First-principles data

Measurements on bulk ZrO2 (P21/c) find a band gap of 5.5 eV. When a (010)-oriented surface of m-ZrO2 (t_film = 5.2 Å) is calculated with PBE, the calculated E_gap is 2.11 eV.
When a Ni_Pt⁰ center (next to 4 Mn, 4 Ni and 4 Pt) in Mn2Pt3Ni3 (P4mm) (32-atom simulation cell) is calculated with PBEsol, the mean radial shift ⟨Δr⟩ of the defect's first neighbours (negative if inward) is -0.041 Å and the maximum host-atom displacement Δr_max is 0.056 Å.